{"formula": "Al3PAsSb", "sg": "Imm2", "xc": "PBEsol", "volume per atom [Å3/atom]": 23.9}
{"formula": "MnCo2Al4", "sg": "R-3m", "xc": "MACE-MPA-0 (machine-learned potential)", "remark": "not the ground state", "B0 [GPa]": 132}
{"formula": "ordered Sr0.5Ca0.5AuSn", "sg": "P-3m1", "xc": "HSE06", "computed energy gap [eV]": 0.00}
{"formula": "ordered Hf0.5Zr0.25Ti0.25N", "sg": "P-6m2", "xc": "PBEsol+DMFT", "maximum long-time d-shell magnetic moment in the paramagnetic phase [μ_B]": 0.039, "largest instantaneous d-electron local moment [μ_B]": 1.401, "quasiparticle mass enhancement 1/Z": 1.042}
{"formula": "ordered LiCl0.5I0.5", "sg": "I-42d", "xc": "AM05", "relative permittivity εr (electronic contribution, averaged over directions)": 2.919, "directionally averaged long-wavelength refractive index": 1.708, "ne − no": 0.009}
{"formula": "Sc2GaN3", "sg": "Pmmn", "xc": "HSE06", "computed minimum direct energy gap [eV]": 1.888}
{"formula": "BiOF", "sg": "R-3m", "xc": "N12", "computed energy gap [eV]": 3.30, "measured": "BiOF (P4/nmm): optical gap 3.67 eV (from a Tauc plot for an indirect gap, at an unstated temperature, by diffuse reflectance, on a powder)"}
{"formula": "TiNiGe", "sg": "Pnma", "xc": "TM", "volume per atom [Å3/atom]": 13.6}
{"formula": "MoNi4", "sg": "R-3m", "xc": "AM05", "spin polarization near EF [%]": -54.56, "maximum spin magnetic moment on a single atom [μ_B]": 0.532}
{"formula": "Cd3In3P3Se2S", "sg": "Cm", "case": "at 1.5 GPa", "xc": "PBEsol", "volume per atom [Å3/atom]": 25.5}
{"formula": "fluorite-type PtSn2", "sg": "Fm-3m", "case": "+2% biaxial strain in the (111) plane, other dimensions held", "xc": "PBEsol", "wavenumber of the lowest-lying optical phonon at the Brillouin zone centre (negative if imaginary) [cm-1]": 113.9}
{"formula": "Mg4AuIn", "sg": "I422", "xc": "SCAN", "average DOS within approximately ±0.2 eV of the Fermi level [states/eV per atom]": 0.335}